| Compound | Symmetry | System | measured | Theory | Result |
|---|---|---|---|---|---|
| ScIrZn2 | F-43m | - | - | GGA-PBE | density 9.63 g/cm³; cohesive energy 3.85 eV/atom; states at Fermi level 0.59 per eV per atom |
| Cs2SnGeI6 | I4/m, #87 | - | Cs2SnGeI6 (alloy, R3m): band gap = 1.5 eV (film, optical absorption) | HSE | theoretical least direct gap 0.72 eV |
| K2Ga2O(BO3)2 | P321, #150 | - | - | HSE | energy of formation -2.24 eV/atom |
| Cs4PdIBr | I212121, #24 | - | - | r2SCAN+rVV10 | density 4.46 g/cm³; energy above competing phases 43 meV/atom; cohesive energy 2.56 eV/atom |
| Ag2CaTiO4 | Pnnm | - | - | GGA-PBE | theoretical band gap 1.59 eV |
| Mg(ClO4)2 | I-4m2, #119 | compare: mixture | - | RPBE against the same mixture | energy in RPBE above the mixture of its competing phases 349 meV per atom |
| BaMg2N2 | P-3m1, #164 | treated as non-magnetic | - | r²SCAN | energy of formation -0.75 eV/atom |
| Tb2Cl5F | Pm, #6 | - | - | vdW-DF-cx | density 4.79 g/cm³; energy above competing phases 40 meV/atom |
| TlMnO3 | Pnma, #62 | - | - | r²SCAN | largest atomic moment 3.34 μB; magnetisation 0.81 T; size of the spin polarisation at Fermi level 71 %; lead of parallel spins over the best other order 20.6 meV per magnetic atom |
| CaYPdCu | P4/nmm, #129 | - | - | r²SCAN | net moment 0.00 μB/atom |
| rocksalt TiC | Fm-3m, #225 | - | - | r2SCAN+rVV10 | theoretical band gap 0.00 eV |
| BaNi2Ge2 | Pnma, #62 | - | - | r2SCAN+rVV10 | volume 20.1 Å³/atom |
| Nb2Ni3Ga | P63/mmc, #194 | - | - | GGA-PBE | bulk modulus 193 GPa |
| CsLaCl4 | Cmc21, #36 | - | - | r2SCAN0 | theoretical least direct gap 6.99 eV; density 2.98 g/cm³; energy above competing phases 66 meV/atom |
| RbMnO2 | Cmcm, #63 | - | - | r2SCAN+rVV10 | volume 18.6 Å³/atom |
| ilmenite-type NiTiO3 | - | - | - | PBEsol+DMFT at 600 K | magnetic ions' share of the states at the poorer edge of that gap 3 % |
| TlBF4 | I41/amd, #141 | - | - | HSE | theoretical least direct gap 7.22 eV; density 4.96 g/cm³; energy above competing phases 8 meV/atom |
| MnZn2As2 | Pmm2, #25 | - | - | r2SCAN+rVV10 | density 5.58 g/cm³; cohesive energy 2.84 eV/atom |
| BaFeBO4 | P31c | - | - | r2SCAN+U | largest atomic moment 3.74 μB; magnetisation 0.00 T; lead of parallel spins over the best other order -11.5 meV per magnetic atom |
| TiHCl2 | C2/c | - | - | a test of r2SCAN+U+rVV10's magnetic order (no splitting calculated) | mean altermagnetic splitting in HSE06 0.000 eV |
| Pt5Si2 | I4/m, #87 | - | - | r²SCAN | volume 15.8 Å³/atom |
| Be2FeF7 | Cmmm, #65 | - | - | r2SCAN+U | largest atomic moment 4.11 μB; magnetisation 0.00 T; lead of parallel spins over the best other order -35.2 meV per magnetic atom |
| MgAl2Se4 | R-3m, #166 | - | - | an optimally tuned hybrid (PBE-based, with a spin-orbit correction) | theoretical excess of the least direct gap over the band gap, by the optimally tuned hybrid 0.00 eV |
| MnFe2S4 | Fd-3m | - | - | r2SCAN+rVV10 | density 3.88 g/cm³; energy above competing phases 60 meV/atom; cohesive energy 4.32 eV/atom; states at Fermi level 0.12 per eV per atom |